cubic Ta3Ba4NaO12 [#229], +1.5% shear strain between [110] and [001]
functional: HSE06
computed smallest direct gap: 4.630 eV
energy relative to the unstrained cell: 0.821 meV/atom
shear stress: 1.236 GPa

MnFe3Pt12 [Im-3m]
functional: MACE-MPA-0 (machine-learned potential)
remark: not the ground state
bulk modulus: 244 GPa

tetragonal Pt5Co3 [#123]
functional: MACE-MPA-0 (machine-learned potential)
shear modulus (Hill average): 101.7 GPa
Young's modulus (Hill average): 268.4 GPa
elastic constant C11: 428.4 GPa
elastic constant C12: 135.8 GPa
elastic constant C13: 192.1 GPa
elastic constant C33: 336.2 GPa

tetragonal Ni9CoPt2 [#123]
functional: MACE-MPA-0 (machine-learned potential)
elastic constant C44: 128.7 GPa
Poisson's ratio (Hill average): 0.306
longitudinal speed of sound in a polycrystal: 5.516 km/s
transverse speed of sound in a polycrystal: 2.916 km/s
elastic Debye temperature: 426.0 K

U3Si [I4/mcm]
functional: r²SCAN
formation energy: -0.24 eV/atom
experimental value: formation enthalpy -0.239 eV/atom (298 K)

hexagonal AgLiC2 [#187], -1.5% biaxial strain in the (0001) plane
functional: MN15-L
hole mass (harmonic mean over directions): 1.266 m_e

TiFe2Cd [P4/mmm]
functional: PBEsol+DMFT
largest lasting moment of a d shell in the paramagnet: 1.047 μB
largest instantaneous moment of a d shell: 1.980 μB
mass enhancement of the quasiparticles: 2.530

tetragonal Zr4Sr3BaO12 [#111], +1% biaxial strain in the (001) plane, other dimensions held
functional: rigid-ion Morse (force field)
energy relative to the unstrained cell: 3.138 meV/atom
mean in-plane stress, positive in tension: 3.459 GPa

rhombohedral RuLaBa2O6 [#148], +3% uniaxial strain along [0001]
functional: PBE0
largest spin moment on one atom: 1.681 μB
experimental value: unstrained RuLaBa2O6 (P-1): ordered moment 1.96 μB (powder, for Ru, neutron diffraction)

tetragonal SnKRbCl6 [#82]
functional: r²SCAN
shear modulus (Hill average): 5.52 GPa
Young's modulus (Hill average): 14.61 GPa
elastic constant C11: 25.30 GPa
elastic constant C12: 6.23 GPa
elastic constant C13: 10.80 GPa

tetragonal Al6PtIrRh4 [#123]
functional: PET-OMat-S (machine-learned potential)
bulk modulus: 193 GPa

orthorhombic Cu2V [#71]
functional: WC
density of states within about 0.2 eV of the Fermi level: 0.696 states/eV per atom
mean Fermi velocity: 2.700 10⁵ m/s